First-principles data

Nb-V-Ir compound Nb4VIr5 (#123), (110)-oriented surface, slab thickness = 4.0 Å by GGA-PBEsol -> surface energy σ 2.99 J m⁻²
beryllium cadmium selenide BeCdSe2 (#31), (100)-oriented surface, slab thickness = 11.7 Å by DFT-LDA -> ionization potential 6.04 eV
CuAlGe (F-43m), (110) surface, 8.1 Å film by TM -> E_vac − EF 4.46 eV
NiTeO4 (P21/c), N substituting for O (next to 2 Ni and 1 Te), 1 in 24 by r²SCAN -> unit-cell edge length a 5.531 Å, b lattice parameter 4.658 Å, unit cell dimension c 5.577 Å, average distance from the impurity site to the 3 nearest atoms 1.964 Å, atomic volume change ΔΩ/Ω0 0.308 %
SrCa3Ag4 (Pmm2), neutral Sr vacancy, 32-atom cell by HSE -> DOS within ~0.4 eV of EF 0.457 states/eV per atom
SrCuSF (P4/nmm) by r²SCAN -> unit-cell edge length a 3.935 Å, unit cell dimension c 8.662 Å; vs measured: a = 3.957, c = 8.66 Å (diffraction)
vanadium thallium fluoride VTlF2 (#166), (11-20)-oriented surface, slab thickness = 9.8 Å by HSE -> theoretical bandgap 0.00 eV
ordered LaIn0.5Ga0.5 (#123) by r2SCAN+rVV10+SOC -> DOS within ~0.2 eV of EF 0.504 states/eV per atom, mean magnitude of the group velocity on the Fermi surface 3.897 10⁵ m/s
V-Pd-Sn compound VPd9Sn2 (#123), silicon atom occupying a tin lattice site (Si_Sn), site fraction 1/4 by MACE-MPA-0 (machine-learned potential) -> ΔE_sub 0.63 eV
6H-PbI2 (#156), two-dimensional (2D) nanosheet, thickness of 3 layers by r2SCAN+D3(BJ) -> CBM depth below vacuum 3.76 eV
cubic TiH2, (111)-oriented surface, slab thickness = 10.1 Å by DFT-LDA -> theoretical bandgap 0.00 eV; vs measured: bulk TiH2 (Fm-3m): band gap = 0 eV (metallic, no gap)
iron indium nitride Fe7InN2 (#225) by HSE -> maximum atom-resolved spin moment 3.176 μ_B
Ba4SbBr5 (#12), (110)-oriented surface, slab thickness = 19.0 Å by r²SCAN -> CBM depth below vacuum 2.25 eV
strontium rhodium arsenide SrRh2As2 (#14) by GGA-PBEsol -> DOS within ~0.4 eV of EF 0.433 states/eV per atom
CaInBr3, (010) film, about 14 Å thick, with Ag for the outermost In by GGA-PBEsol -> theoretical bandgap 2.86 eV
V (#229), (111)-oriented surface, slab thickness = 3.4 Å by r2SCAN-L (remark: doubtful: it includes the strain energy of another functional's geometry) -> surface energy σ 2.64 J m⁻²; vs measured: V (bcc, Im-3m): mean surface energy = 2.5 J/m²
niobium cobalt carbide Nb3CoC4 (#221) by r2SCAN+rVV10 -> DOS within ~0.4 eV of EF 0.342 states/eV per atom, spin polarisation near the Fermi level 13.19 %, maximum atom-resolved spin moment 1.261 μ_B
Pt-Cu compound Pt7Cu2 (#162), gold atom occupying a copper lattice site (Au_Cu), site fraction 1/6 by r²SCAN -> ΔE_sub 0.67 eV
Ga7P4As2Sb (Cm), neutral P vacancy (site 2 of 4), 42-atom cell, from the pure elements by PET-OMat-S+D3(BJ) (machine-learned potential) -> formation energy E_f 1.89 eV
La-Rh-Ga compound LaRhGa (#194), (11-20)-oriented surface, slab thickness = 6.5 Å by HSE (remark: doubtful: the cell's symmetry or starting geometry may have kept it from a lower structure) -> E_vac − EF 3.37 eV
Nb-Mo-Co compound Nb2MoCo (#225), (110)-oriented surface, slab thickness = 4.4 Å by HISS -> theoretical bandgap 0.00 eV
cesium oxide CsO (#64), (110)-oriented surface, slab thickness = 10.6 Å by GGA-PBEsol -> theoretical bandgap 1.24 eV
ordered FeSi0.75Ge0.25 (#229) by GGA-PBEsol (remark: doubtful) -> DOS within ~0.4 eV of EF 0.496 states/eV per atom
Zr-Cu compound ZrCu3 (#12) by r²SCAN -> unit-cell edge length a 8.525 Å, b lattice parameter 4.922 Å, unit cell dimension c 8.607 Å